Ba₂STe [R3̄m, No. 166] / r²SCAN / lattice parameter a: 4.751 angstrom / unit-cell parameter c: 23.45 angstrom / density: 4.720 g/cm^3 / mean nearest-neighbour distance: 3.319 angstrom / minimum first-shell coordination distance d_min of S: 3.268 angstrom / largest S–ligand distance in the first coordination shell: 3.268 angstrom
Bi₂FeAlO₆ [C2/m, No. 12], under an applied pressure of 8 GPa / HSE03 (remark: doubtful: the k-mesh, or the interpolation on it, may be too coarse) / net magnetization: 0.2 μB/atom
SnWTe₄ [P6̄m2, No. 187], +3% equibiaxial strain in (0001), other strain components zero / rev-vdW-DF2 / mean nearest-neighbour distance: 2.931 angstrom / minimum first-shell coordination distance d_min of W: 2.780 angstrom / largest W–ligand distance in the first coordination shell: 2.780 angstrom
SiGe [Cm, No. 8], -1.5% strain applied along the [100] axis / GGA-PBEsol / largest Ge–ligand distance in the first coordination shell: 2.460 angstrom / mean ε_trans: 0.333 %
CaC2-type BaO₂, +1% strain applied along the [100] axis / PET-OMat-S (machine-learned potential) / mean atomic volume: 17 A^3/atom [observed: unstrained BaO2 (I4/mmm): volume 16.33 Å³/atom (diffraction)]
MoSiC₂ [P4̄m2, No. 115] / GGA-PBE / lattice parameter a: 3.146 angstrom / unit-cell parameter c: 4.806 angstrom / density: 5.170 g/cm^3 / mean nearest-neighbour distance: 1.950 angstrom
Li₂FeO₂ [P3̄m1, No. 164] / MACE-MPA-0 (machine-learned potential) / c11: 178.5 GPa / c12: 126.0 GPa / c13: 84.77 GPa / c33: 191.3 GPa / c44: 30.42 GPa
PtCu₃ [C2/m, No. 12], under biaxial strain of -1.5% in the (100) plane / MEAM (force field) / strain energy: 5.215 meV atom⁻¹ / mean in-plane normal stress in the tension-positive convention: -4.554 GPa
HfNbNi₂ [P4/mmm, No. 123], under an applied pressure of 6 GPa / GGA-PBEsol / lowest Γ-point phonon frequency excluding acoustic modes (imaginary reported as negative): 108.4 cm⁻¹
Y₃Ni₆Si₂ [Im3̄m, No. 229] / GGA-PBE / lattice parameter a: 8.766 angstrom
cubic PdS₂ / r2SCAN+SOC / mean atomic volume: 17 A^3/atom [observed: PdS2 (Pbca): volume 18.99 Å³/atom (diffraction)]
Nb3CN2 [R32] / LDA (VWN) / electronic DOS in a window of about ±0.2 eV centered on the Fermi energy: 0.424 states/eV per atom
spinel CoRh₂O₄, under biaxial strain of +2% in the (001) plane / GGA-PBEsol / largest single-site spin moment (m_max): 2.308 μB / strain energy: 6.734 meV atom⁻¹ / mean in-plane normal stress in the tension-positive convention: 5.236 GPa [observed: CoRh2O4 (Fd-3m): ordered moment 3.11 μB (for Co, at 4 K, by neutron diffraction, on a powder)]
AgLaNCl [R3m, No. 160] / HSE06@PBE / calculated lowest direct band-gap energy E_dir: 3.624 eV
Co₂PdNi [Pmmm, No. 47] / EAM (force field) / shear modulus (VRH average): 53.68 GPa / polycrystalline Young's modulus (Hill): 145.4 GPa / νH: 0.354 / longitudinal acoustic velocity (polycrystalline average): 4.968 km/s / transverse elastic wave velocity in the polycrystal: 2.360 km/s / Debye temperature ΘD from the average sound velocity: 343.4 K
CSi₃ [R3m, No. 160] / GFN1-xTB (tight binding) / mean atomic volume: 16 A^3/atom
WNbP2Cl2 [P-6m2], on the lattice of WCrP2Cl2 / LDA / electronic DOS in a window of about ±0.2 eV centered on the Fermi energy: 0.526 states/eV per atom
Bi₂ScSbTe₆, two-dimensional structure / r²SCAN (remark: doubtful) / CBM depth below vacuum: 4.6 eV
LaAl₂Ge₂ [P3̄m1, No. 164], under biaxial strain of -1.5% in the (0001) plane / GGA-PBE / lowest Γ-point phonon frequency excluding acoustic modes (imaginary reported as negative): 95.65 cm⁻¹
hcp Ti / GFN1-xTB (tight binding) / mean atomic volume: 18 A^3/atom [observed: volume 17.66 Å³/atom (diffraction)]
Co2NiSi6 [I4/mmm], -1% uniaxial strain along [110] / WC / electronic DOS in a window of about ±0.2 eV centered on the Fermi energy: 0.255 states/eV per atom
rock-salt RbBr [Fm3̄m, No. 225] / PBE+D3(BJ) / electron effective mass: 0.37 m_0
Ge5SiN8 [F-43m], -3% biaxial strain in the (001) plane, other dimensions held / GGA-PBE / electron effective mass: 0.37 m_0
WTi₃Si₂Ge₂ [Pm, No. 6], -3.6% equibiaxial strain in (001), other strain components zero / r²SCAN / mean nearest-neighbour distance: 2.602 angstrom / minimum first-shell coordination distance d_min of Ti: 2.603 angstrom / largest Ti–ligand distance in the first coordination shell: 2.946 angstrom
Sn₂SiGe₇C₁₀ [C2, No. 5], strained +0.75% in shear between [100] and [001] / r²SCAN / calculated lowest direct band-gap energy E_dir: 1.699 eV
CaLaAlO₄ [I4mm, No. 107] / GGA-PBEsol / bulk modulus B0: 168 GPa
W₃S₄Se₂, two-dimensional structure, in-plane εxx = εyy = -1.2% / r²SCAN (remark: doubtful) / CBM depth below vacuum: 3.4 eV
SrPbBr₄ [P4/nmm, No. 129] / vdW-DF-C09 (remark: without LO-TO splitting) / highest optical phonon frequency at Γ: 163 cm⁻¹
Mo₃SSe₃Te₂, two-dimensional structure, in-plane εxx = εyy = +1% / revPBE (remark: doubtful) / CBM depth below vacuum: 3.9 eV
MnRuCo2Pb2 [P-3m1] / GGA-PBE / mean atomic volume: 16 A^3/atom
Cd₂I₃Cl [R3̄m, No. 166], under biaxial strain of -0.8% in the (0001) plane / PBE+D3(BJ) / electron effective mass: 0.44 m_0
V₂WNb₂C₅ [R3̄m, No. 166], +2% equibiaxial strain in (0001), other strain components zero / GGA-PBEsol / electronic DOS in a window of about ±0.2 eV centered on the Fermi energy: 0.535 states/eV per atom / strain energy: 17.88 meV atom⁻¹ / mean in-plane normal stress in the tension-positive convention: 13.98 GPa